r²SCAN + spin-orbit coupling run on Hf2ZrCo2Si3 in Cmcm finished: anisotropy constant K = 0.18 MJ/m³, anisotropy energy E_ani = 0.070 meV per magnetic atom
r²SCAN with HSE06 band edges run on Sc3GaO6 in R-3, interstitial Ga (remark: further charges may be stable) finished: ZPL energy for hole capture by the +1 charge state = 3.33 eV, Franck–Condon relaxation energy on hole trapping by the +1 charge state = 1.14 eV, mean phonon energy ħω for hole capture at q = +1 = 62 meV, photoluminescence peak energy for radiative recombination of a valence-band hole with the defect in charge state +1 = 2.19 eV, photoluminescence linewidth at 300 K for recombination of a valence-band hole with the defect in charge state +1 = 0.69 eV
G0W0 from HSE06 run on kesterite Cu2ZnGeS4, geometry optimized with r2SCAN finished: calculated electronic band gap = 2.25 eV; vs lab value: band gap = 2.11 eV (10 K, optical transmission)
r²SCAN+rVV10 run on monoclinic FeAuSb6 in C2/m finished: principal EFG component Vzz at the Au site = 2.77 ×10²¹ V/m², EFG asymmetry (Au) = 0.16, magnitude of the Au quadrupole coupling constant = 36.6 MHz, highest NQR transition frequency for Au = 18.4 MHz
DFT (r2SCAN) run on tetragonal MnPt4 in I4/m finished: principal EFG component Vzz at the Pt site = -3.14 ×10²¹ V/m², EFG asymmetry (Pt) = 0.20
DFT (r2SCAN) run on monoclinic Cs2Tl3OsO6 in C2/m finished: principal EFG component Vzz at the Os site = 15.5 ×10²¹ V/m², EFG asymmetry (Os) = 0.79
DFT (r2SCAN) run on a-FeP (atomic ratio Fe:P = 82:18) (remark: a learned potential made the glass) finished: E = 125.450 GPa
DFT (r2SCAN) run on Zn4B6O12Te in I-43m, at 300 K finished: lattice thermal conductivity = 14 W/mK, phonon thermal conductivity κph in grains of size 100 nm = 5.5 W/mK, lattice heat diffusivity = 6.0 mm²/s
r²SCAN with HSE06 band edges run on monoclinic Y3ONS2 in C2/m, fluorine at the oxygen position (F_O), at the allowed chemical potentials that minimize its formation energy (remark: further charges may be stable) finished: formation energy at the VBM for charge state 0 = 0.38 eV
DFT (r2SCAN) run on monoclinic ZnSiAsP in Cc finished: hole effective mass including the polaron correction = 0.33 m_0
DFT (r2SCAN) run on orthorhombic Ca2PtSn3 in Fmmm finished: principal EFG component Vzz at the Pt site = 22.0 ×10²¹ V/m², EFG asymmetry (Pt) = 0.05
DFT (r2SCAN) run on CaYAuZn in P4mm, 197Au Mössbauer spectrum finished: electric quadrupole splitting at the gold nucleus = -1.09 mm/s, principal EFG component Vzz at the Au site = -10.3 ×10²¹ V/m², EFG asymmetry (Au) = 0.00